DFT results

| Crystal | Symmetry | Case | Theory | Remark | Result | experiment |
|---|---|---|---|---|---|---|
| orthorhombic ScAgHfTe$_4$ | #74 | - | r2SCAN meta-GGA | - | heat of formation -0.96 eV/atom | - |
| tetragonal K$_2$Al$_3$ | #139 | - | PET-OMat-S (machine-learned potential) | - | incompressibility 23 GPa | - |
| cubic Ta$_3$Pd | #223 | - | EAM (force field) | - | incompressibility 178 GPa | - |
| Ba2CaMnO6 | Fm-3m | - | r2SCAN meta-GGA | - | total magnetic moment per atom 0.10 μB per atom | - |
| cubic UPt$_4$Cu | #216 | - | DFT (PBEsol) | without LO-TO splitting | maximum zone-center phonon frequency (no LO-TO splitting) 290 cm⁻¹ | - |
| monoclinic LaAuS$_2$ | #7 | - | HSE06 hybrid DFT | doubtful | calculated band gap 2.65 eV | - |
| orthorhombic Cl | #64 | under 3 GPa | DFT-LDA | without LO-TO splitting | maximum zone-center phonon frequency (no LO-TO splitting) 449 cm⁻¹ | Cl (Cmce) at ambient pressure: highest zone-centre phonon 539 cm⁻¹ (Raman spectroscopy) |
| monoclinic Zn$_3$CdSe$_4$ | #8 | - | PBEsol+D3(BJ) | doubtful: it includes the strain energy of another functional's geometry | heat of formation -0.53 eV/atom | - |
| tetragonal MgCd$_3$Te$_4$ | #121 | - | r2SCAN meta-GGA | - | directional harmonic mean hole mass ⟨1/m$_h$*⟩⁻¹ 0.279 m_0 | - |
| monoclinic Ta$_2$Nb$_4$As$_3$Sb$_3$ | #8 | - | SOGGA | - | D(E) averaged from about 0.4 eV below to about 0.4 eV above E$_F$ 0.337 states/eV per atom | - |
| monoclinic InGa$_2$AlP$_2$N$_2$ | #3 | uniaxial strain ∥ [010]: -2% | r2SCAN meta-GGA | - | average volume per atom 16.3 A^3/atom | - |
| AgAlGeO4 | I-4 | - | SCAN | - | directional harmonic mean hole mass ⟨1/m$_h$*⟩⁻¹ 3.630 m_0 | - |